First-principles data

LDA gives AuLiIn$_{2}$O$_{4}$ [P$\bar{6}$m2, hexagonal] (pressure: 4 GPa) a cell volume per atom of 13.3 Å3/atom.
optB88-vdW gives Rh$_{2}$NiAl$_{3}$ [P4/mmm, tetragonal] a cell volume per atom of 13.0 Å3/atom.
r2SCAN gives In2GaAsSb2 [P-4m2] a cell volume per atom of 30.8 Å3/atom.
HSE06 gives Co$_{2}$NiAl$_{3}$ [C2/m, monoclinic] a cell volume per atom of 11.7 Å3/atom.
EAM (force field) predicts that Fe$_{3}$PtNi$_{2}$ [P3m1, trigonal] has a cell volume per atom of 11.8 Å3/atom.
r2SCAN predicts that MgCuAl [P$\bar{6}$2m, hexagonal] has a cell volume per atom of 16.1 Å3/atom.
r2SCAN+D3(BJ)-ATM+SOC gives ZrReSi [P$\bar{6}$2m, hexagonal] a cell volume per atom of 15.9 Å3/atom.
HSE06 gives LaScPt2Zn [I-4m2] a cell volume per atom of 21.0 Å3/atom.
Experimentally, unstrained Sb2Se2Te (R3m) has a volume of 28.79 Å³/atom (diffraction). rVV10 gives Sb2Se2Te [R3m] (+2.4% uniaxial strain along [1-100]) a cell volume per atom of 30.3 Å3/atom.
rMS-RPBEl predicts that Cs$_{2}$Rb$_{2}$AuBr$_{3}$ [Cmmm, orthorhombic] has a cell volume per atom of 52.6 Å3/atom.
HSE06 gives MgCu5 [P-62m] a cell volume per atom of 13.0 Å3/atom.
Stillinger-Weber (force field) gives Cd$_{4}$Zn$_{3}$S$_{6}$Se [R3m, rhombohedral] (pressure: 2 GPa) a cell volume per atom of 22.3 Å3/atom.
When AuSn4 (Aea2) is measured, the volume is 24.84 Å³/atom (diffraction). OFR2 gives eta-AuSn$_{4}$ [Ccce, orthorhombic] a cell volume per atom of 24.9 Å3/atom.
HSE06 gives InGa4PBi4 [R3m] a cell volume per atom of 30.8 Å3/atom.
HSE06 predicts that PbSi$_{5}$C$_{2}$ [Amm2, orthorhombic] has a cell volume per atom of 16.4 Å3/atom.
rVV10 gives Zr3S4Te2 [P-3m1] (-0.5% biaxial strain in the (0001) plane) a cell volume per atom of 25.6 Å3/atom.